Simulation summary

r2SCAN+rVV10 predicts that SnBi₄Sb₄Se [I4, #79] has a mean atomic volume of 32 Å³ per atom.

r2SCAN predicts that Ti3Po2O10 [Pbcn] has a mean atomic volume of 12 Å³ per atom.

r2SCAN gives zirconium trihydride [Pm3̄n, #223] a mean atomic volume of 7 Å³ per atom.

HSE06 predicts that calcium metaborate(I) has a mean atomic volume of 11 Å³ per atom. Experiment gives it a volume of 10.98 Å³/atom (diffraction).

HSE06 predicts that Sr₂AlTaN₄ [I4̄, #82] has a mean atomic volume of 16 Å³ per atom.

r2SCAN+rVV10 predicts that Ba₂AuP [Fm3̄m, #225] has a mean atomic volume of 30 Å³ per atom.

r2SCAN+rVV10 predicts that Sb₄TeSe₅ [R3̄m, #166] has a mean atomic volume of 28 Å³ per atom.

r2SCAN+rVV10 predicts that CdZnS2 [P-4m2] has a mean atomic volume of 22 Å³ per atom.

r2SCAN+rVV10 predicts that ScSbTe₃ [Fddd, #70] has a mean atomic volume of 33 Å³ per atom.

HSE06+D3 predicts that SrIn₂As₂ [P6₃/mmc, #194] has a mean atomic volume of 27 Å³ per atom.

r2SCAN gives Ti4Fe5Sb4 [P-43m] a mean atomic volume of 17 Å³ per atom.

r2SCAN gives Pd₃Si₂ [Cmcm, #63] a mean atomic volume of 15 Å³ per atom.

r2SCAN gives K₂MgH₂F₂ [I4/mmm, #139] a mean atomic volume of 15 Å³ per atom.

r2SCAN+rVV10 predicts that BeGaBSe4 [I-4] has a mean atomic volume of 20 Å³ per atom.

HSEsol gives mercurous tungstate [C2/c, #15] a mean atomic volume of 16 Å³ per atom.

r2SCAN+rVV10 predicts that BiIrSe₂ [R3̄m, #166] has a mean atomic volume of 25 Å³ per atom.

r2SCAN predicts that Pt₂Be₂Tl [I4/mmm, #139] has a mean atomic volume of 16 Å³ per atom.

r2SCAN predicts that WTe₇O₂₄ [P1̄, #2] has a mean atomic volume of 12 Å³ per atom.

r2SCAN+rVV10 predicts that TiGe₃Se₆ [R3, #146] has a mean atomic volume of 24 Å³ per atom.

r2SCAN gives CrAlSi [I4mm] a mean atomic volume of 13 Å³ per atom.

r2SCANh predicts that NdTiTaO₆ [Pc, #7] has a mean atomic volume of 12 Å³ per atom.

r2SCAN+D4 predicts that Ge₈Te₇Se [R3m, #160] has a mean atomic volume of 27 Å³ per atom.

r2SCAN predicts that AgCuHgGeTe4 [I-4] has a mean atomic volume of 30 Å³ per atom.

r2SCAN predicts that SmAl₂C₂ [P6₃/mmc, #194] has a mean atomic volume of 13 Å³ per atom.